Computed values

Formula & Symmetry & Theory & E$_f$ [eV/atom] & expt. \\
\hline
Re2Cu8Al5 & I4/mmm & r²SCAN+rVV10 & -0.24 & - \\
YKCs$_2$F$_6$ & Fm-3m, cubic & HSE06 & -3.46 & - \\
W$_2$NaO$_2$Br$_6$ & Immm, orthorhombic & r²SCAN+rVV10 & -1.28 & - \\
LuAsO4 & I41/amd & r2SCAN & -2.58 & - \\
Al$_2$InLa$_3$H$_{18}$ & P-3, trigonal & r²SCANh & -0.37 & - \\
CsGeBrCl2 & P31 & r²SCAN+rVV10 & -1.48 & - \\
AgPoI & P4/nmm & r²SCAN+rVV10 & -0.08 & - \\
Nb$_2$Sn$_3$CdBa$_6$O$_{18}$ & I4mm, tetragonal & r2SCAN & -2.70 & - \\
PdAg$_2$I$_4$ & Cmce, orthorhombic & r²SCAN+rVV10 & -0.25 & - \\
zircon-type LuPO4 & I41/amd & r²SCAN+D4 & -3.31 & formation enthalpy -1956 kJ/mol (powder, 298.15 K, oxide-melt solution calorimetry) \\
shandite-type Pb$_2$Rh$_3$Se$_2$ & - & r2SCAN & -0.39 & - \\
Cs2PoS2 & Immm & r2SCAN & -0.99 & - \\
AgSrH$_3$ & Pm-3m, cubic & r2SCAN & -0.28 & - \\
PtNiMgLi & F-43m, cubic & r2SCAN & -0.37 & - \\
CaGa4 & I4/mmm & r2SCAN & -0.42 & - \\
Ti$_3$Ba$_4$Si$_3$O$_{16}$ & Cm, monoclinic & r2SCAN & -3.29 & - \\